* tetragonal intermetallic RaBaBi (I4/mmm, No. 139): anisotropic Eliashberg theory in r2SCAN T_c (anisotropic Eliashberg, r2SCAN) 0.0 K
* CsPO3 (P21/c): DFT-HSE06 computed smallest direct gap 6.97 eV, crystal density 3.66 g/cm³
* orthorhombic PdPt3S4 (palladium platinum sulfide) (Cmmm, No. 65), temperature: 300: Boltzmann equation in PET-MAD, on a structure that the potential relaxed and DFT didn't average phonon thermal conductivity at 300 K from Boltzmann transport with an ML potential 44.29 W/(m·K), largest eigenvalue of the κ_l tensor at 300 K (MLIP + BTE) 52.34 W/(m·K), lattice thermal conductivity along the least conductive direction at 300 K (BTE, machine-learned potential) 32.65 W/(m·K), anisotropy factor κ_lat(max)/κ_lat(min) at T = 300 K from the BTE with MLIP force constants 1.60, average lattice thermal conductivity without isotope scattering at 300 K from the Boltzmann transport equation with a machine-learned interatomic potential 46.55 W/(m·K), MLIP-BTE average phonon linewidth normalized by frequency at 300 K 0.3 %
* tetragonal intermetallic ZrOs2 (I4/mmm, No. 139): DFT-PBE volume per atom 16.7 Å³ per atom; vs measured: ZrOs2 (P63/mmc): volume 16.57 Å³/atom (diffraction)
* rhombohedral Fe3GaN (iron gallium nitride) (R-3m, No. 166): DFT-r2SCAN v_F (rms) 2.34 10⁵ m/s, majority-spin plasma frequency squared minus minority-spin plasma frequency squared 0.0 eV²
* orthorhombic YRhB4 (yttrium rhodium boride) (Cmmm, No. 65): a learned potential, at 300 K with vibrations, on a structure that the potential relaxed and DFT didn't mean atomic volume at T = 300 K from a machine-learned force field with lattice vibrations 10.18 Å³ per atom
* orthorhombic Ac3GaN (actinium gallium nitride) (Pnma, No. 62): DFT-r2SCAN volume per atom 29.4 Å³ per atom
* triclinic As7CsK2P4 (P-1, No. 2): DFT-HSE06 computed smallest direct gap 2.17 eV
* tetragonal Cd2LiSbTe (P-4m2, No. 115): DFT-r2SCAN crystal density 5.53 g/cm³, cohesive energy 2.14 eV atom⁻¹
* hexagonal Cs3AgO (cesium silver oxide) (P6_3/mmc, No. 194), element: Ag: r2SCAN, harmonic lowest zone-center optical phonon frequency from r2SCAN (imaginary modes shown as negative) 23 cm-1, maximum Γ-point phonon frequency ω_max (r²SCAN, no non-analytic term correction) 312 cm-1, lowest wavenumber of the cell-doubling phonons calculated with r2SCAN (negative if imaginary) 11 cm-1, largest imaginary phonon frequency (r2SCAN, given as negative, 0 if none) 0 cm-1, maximum phonon frequency (r2SCAN) 312 cm-1, r²SCAN mean phonon frequency 84 cm-1
* tetragonal intermetallic Li5Pd2 (P4/mbm, No. 127): r2SCAN+rVV10 volume per atom 15.3 Å³ per atom
* LuAgO2 (P63/mmc): DFT-r2SCAN volume per atom 15.6 Å³ per atom
* tetragonal BrCl4In4Rb (P4, No. 75): DFT-HSE06 computed smallest direct gap 2.49 eV
* CsCl-type BrTl (Pm-3m, No. 221): r2SCAN+rVV10 largest principal effective mass of holes 0.42 mₑ, vertical energy spacing from the valence band edge to the next band below 0.98 eV, smallest splitting between the lowest and next conduction bands near the conduction band minimum 3.81 eV, minimum energy spacing between the highest and second-highest valence bands near the band edge 0.87 eV, averaged effective mass of the heavier carrier type (electron or hole) 0.42 mₑ, ⟨m*⟩(heavier carrier)/⟨m*⟩(lighter carrier) 1.96; vs measured: hole mass 0.7 m_e (cubic, polaron)
* tetragonal Cs2MnSnCl6 (cesium manganese tin chloride) (P4/mmm, No. 123): r2SCAN+rVV10, averaged at 300 K average effective mass of holes 0.17 mₑ
* monoclinic NaAgSnO3 (sodium silver tin oxide) (C2/m, No. 12): DFT-r2SCAN formation energy -1.41 eV atom⁻¹